cubic SrTiO3 (Pm-3m), +3% biaxial strain in the (001) plane by PBE (remark: without LO-TO splitting) → highest phonon wavenumber at q = 0 (without LO–TO splitting) 505 1/cm [experiment: unstrained SrTiO3 (cubic perovskite, Pm-3m): highest zone-centre phonon 544 cm⁻¹ (single crystal, 300 K, infrared ellipsometry)]
tetragonal rutile VO2 by PBE → D(E) averaged from about 0.2 eV below to about 0.2 eV above E_F 0.514 states/eV per atom, spin polarisation of the electronic states near the Fermi level 98.00 %, largest local spin magnetic moment μ_spin 1.034 μB
MnSbPO5 (No. 12) by r²SCAN → net magnetic moment μ 0.00 μB/atom
tungsten niobium oxide WNbO4 (No. 187) by PBE+D3(BJ) → mean atomic volume 11.9 Å³ per atom
sodium vanadium oxide Na3VO4 (No. 121), ε_biax = +2.4% in the (001) plane by PBEsol → lattice parameter along the a axis 5.119 Å, lattice constant c 9.191 Å, mass density 2.536 g/cm³, mean nearest-neighbour (NN) spacing 1.946 Å, distance from vanadium to the closest atom in its first coordination shell 1.723 Å, maximum distance from V to its first-shell neighbors 1.723 Å [experiment: unstrained Na3VO4 (cubic): density 2.722 g/cm³]
intermetallic LiMg7 (No. 187), ε_biax = +1% in the (0001) plane by MEAM (force field) (remark: without LO-TO splitting) → highest phonon wavenumber at q = 0 (without LO–TO splitting) 245 1/cm
BaCaV2O7 (Immm) by r²SCAN → largest local spin magnetic moment μ_spin 0.000 μB
Sr4Ti3O10 (I4/mmm), -1.6% uniaxial strain along [100] by PBEsol → calculated smallest direct gap 2.150 eV